First-principles data

When C15 YAl₂ is calculated with BLYP, the aggregate shear modulus is 49.1 GPa, the isotropic modulus of elasticity E is 120 GPa, the ν (polycrystalline) is 0.220, the elastic stiffness coefficient c11 is 149 GPa, the elastic stiffness coefficient c12 is 32.6 GPa and the elastic stiffness coefficient c13 is 32.6 GPa. When YAl2 (Fd-3m) is measured, the C11 is 171 GPa.

We ran BLYP on Pb₇Bi₄Se₁₃ (C2/m, no. 12) (remark: it relaxed far from the starting structure) and found that its V/N is 33.6 Å3/atom. In experiments on Pb7Bi4Se13 (C2/m), the volume is 28.80 Å³/atom (300 K, diffraction).

When Cd4P2I3 (Pbca) is calculated with optB86b-vdW, the formation energy per atom is -0.34 eV per atom.

When vuorelainenite (MnV₂O₄) is calculated with vdW-DF2, the magnetic moment is 0.14 μB/atom. Measurements on MnV2O4 (Fd-3m) find a saturation moment per atom of 0.293 μB (spinel).

When filled skutterudite EuRu₄Sb₁₂ is calculated with r2SCANh, the lattice constant a is 9.307 Å. Experimentally, EuRu4Sb12 (Im-3) has a = 9.282 Å (X-ray diffraction).

When Co3Al2Si3O12 (Ia-3d) is calculated with PBE0, the V/N is 9.4 Å3/atom. Experimentally, it has a volume of 9.41 Å³/atom (diffraction).

We ran B3LYP on CdO (Fm-3m) and found that its TO(Γ) frequency is 227 1/cm. When CdO (Fm-3m) is measured, the zone-centre TO phonon is 270 cm⁻¹ (cubic).

We ran OFR2 on half-Heusler HfCoSb (F-43m) and found that its V/N is 18.0 Å3/atom.